At the PBE level, rhombohedral TiNbO4 (#166) (with the lattice vectors of HfNbO4) shows an average nearest-neighbor distance of 2.162 Å and an average distance from the Ti site to its 8 nearest neighbors of 2.206 Å.
At the revPBE level, CoZnO2 (Cm) (remark: doubtful: it includes the strain energy of another functional's geometry) shows a formation enthalpy of -0.89 eV per atom.
At the PBEsol level, Mg2CdO3 (P-3m1) shows a mean atomic volume of 10.6 A^3/atom.
Experimentally, GaAs (F-43m) has a band gap of 1.42 eV (zincblende, 300 K, spectroscopic ellipsometry). At the GW (G0W0@PBE) level, zinc-blende GaAs (F-43m) shows a computed bandgap energy of 1.31 eV.
At the Stillinger-Weber (force field) level, Zn$_7$S$_4$Se$_3$ (R3m) shows a mean atomic volume of 21.1 A^3/atom.
According to LDA, MoNb$_3$S$_7$Se (P3m1) (remark: doubtful) has a density of states N(E) averaged over approximately E$_F$ ± 0.4 eV of 0.532 states/eV per atom.
At the PBE level, CoTbB$_4$ (Pbam) shows a formation enthalpy of -0.58 eV per atom.
According to rigid-ion Morse (force field), tetragonal CaTiO3 (I4/mcm) (+2.4% biaxial strain in the (001) plane) has a strain-induced change in total energy of 10.46 meV per atom and an average in-plane normal stress (+ tensile, − compressive) of 5.963 GPa.
At the PBE level, Au$_4$N$_3$Br$_2$Cl (C2) ([100] axis strained uniaxially by +1.5%) shows a strain-induced change in total energy of 0.664 meV per atom and a uniaxial stress σ (positive in tension) of 0.721 GPa.
According to r2SCAN, In2TeSe (Cm) (-2.4% uniaxial strain along [100]) has a directionally averaged hole effective mass (harmonic mean) of 0.202 m_0.
Experiment gives unstrained Bi2Te3 (R-3m) a smallest direct gap of 0.18 eV. At the RPBE+D3 level, Bi2Te3 (R-3m) (+2% biaxial strain in the (0001) plane) shows a computed direct band gap of 0.235 eV.
According to PBEsol, polar orthorhombic zirconia has a directionally averaged hole effective mass (harmonic mean) of 1.918 m_0.
In the lab, unstrained Au5Ba (P6/mmm) shows a volume of 21.23 Å³/atom (diffraction). According to r2SCAN, Au$_5$Ba (P6/mmm) ([1-100] axis strained uniaxially by +4.5%) has a mean atomic volume of 22.5 A^3/atom.
Experimentally, unstrained SnSe (Pnma) has a band gap of 0.88 eV (polycrystal, 95% dense, UV-Vis-NIR reflectance). According to GW (G0W0@PBE), β-SnSe (Cmcm) (+1.5% biaxial strain in the (010) plane) has a computed bandgap energy of 0.66 eV.
At the revTPSS level, Zr3CN2 (P-3m1) shows a density of states N(E) averaged over approximately E$_F$ ± 0.2 eV of 0.293 states/eV per atom.
At the PET-OMAD-S+D3(BJ) (machine-learned potential) level, ruthenium tetroxide (RuO$_4$) (C2/c) ([001] axis strained uniaxially by -0.8%) shows a strain-induced change in total energy of 0.029 meV per atom and a uniaxial stress σ (positive in tension) of -0.107 GPa.
At the PBEsol level, scandium aluminate (ScAlO$_3$) (Pm-3m) shows a lowest ω$_{opt}$(Γ) (< 0 if imaginary) of -249.1 cm⁻¹.
According to PBEsol, Sc3GaAs4 (P3m1) (remark: doubtful: the gap is so narrow that the bands may be crossed or inverted) has a computed bandgap energy of 0.13 eV.
At the PBE+D3(BJ) level, ScB6N7 (Fmm2) shows an average electron effective mass of 0.72 m_0.
Measurements on GaP (F-43m) find a shear modulus of 56.5 GPa and a Young's modulus of 139 GPa (polycrystal, 298 K). At the PBEsol level, hexagonal gallium phosphide shows a shear modulus (VRH average) of 52.02 GPa, an E$_{VRH}$ of 129.5 GPa, a C11 of 160.5 GPa, a C12 of 53.67 GPa and a C13 of 36.04 GPa.
As measured, unstrained In2Ge2O7 (C2/m) has a band gap of 4.43 eV. According to PBE, thortveitite-type indium germanate (under +1.8% shear between [100] and [010]) has a computed direct band gap of 1.996 eV.
At the PBE level, B2 NbRu (Pm-3m) (remark: doubtful: it includes the strain energy of another functional's geometry) shows an energy relative to the P4/mmm phase of 22.85 meV per atom.
Experimentally, HfO2 (P21/c) has a volume of 11.53 Å³/atom (diffraction). At the PBEsol level, anatase hafnium oxide (I4$_1$/amd) shows a mean atomic volume of 14.0 A^3/atom.
According to r²SCAN+rVV10, MnFe2Ni3 (P4/mmm) (+0.8% biaxial strain in the (001) plane) has a density of states N(E) averaged over approximately E$_F$ ± 0.2 eV of 0.546 states/eV per atom, a near-E$_F$ spin polarization of -37.37 % and a maximum site-projected spin moment of 3.278 μB.